Within DFT-PBEsol, CsHgInCl6 [P312] is found to have a B0 of 16 GPa.
Within MEAM (force field), Cu2Ag3 [I4/mmm, tetragonal] is found to have an elastic constant C44 of 65.90 GPa, a VRH Poisson's ratio of 0.340, a longitudinal sound speed in the polycrystalline material of 4.243 km/s, a S-wave velocity of the polycrystalline material of 2.089 km/s and a Debye temperature from elastic wave velocities of 284.6 K.
A neutral Y-on-Tl antisite (site 1 of 2) in AcYTl2Se4 [P2/m] (32-atom cell) was studied in DFT-r2SCAN (remark: doubtful), where its net spin magnetic moment per cell equals 0.432 Bohr magnetons and its maximum atom-resolved spin moment equals 0.053 Bohr magnetons.
Experimentally, Fe2B (I4/mcm) has an ordered moment of 1.9 μB (tetragonal CuAl2-type, for Fe). Fe2B [I4/mcm, tetragonal] was studied in BEEF-vdW, where its density of states within about 0.4 eV of the Fermi energy equals 0.736 states/eV per atom, its DOS spin polarization near EF equals -24.64 % and its maximum atom-resolved spin moment equals 2.022 Bohr magnetons.
Pd3Sr3Si [P-1, triclinic] was studied in AM05, where its density of states within about 0.4 eV of the Fermi energy equals 0.468 states/eV per atom.
Within DFT-HSE06, Sr_Ba in tetragonal TiBaO3 (1 of 8 replaced) is found to have a substitutional energy of -0.2 eV.
W substituting for Nb in Nb2VPd9 [P4/mmm] (1 in 4) was studied in DFT-PBEsol, where its density of states within about 0.4 eV of the Fermi energy equals 0.976 states/eV per atom, its DOS spin polarization near EF equals 48.23 %, its net spin magnetic moment per cell equals 7.094 Bohr magnetons and its maximum atom-resolved spin moment equals 2.117 Bohr magnetons.
Within r2SCAN+D3(BJ), La3NOS2(110) [C2/m, monoclinic] (7.8 Å thick film) is found to have a surface energy γ of 1.3 J m-2.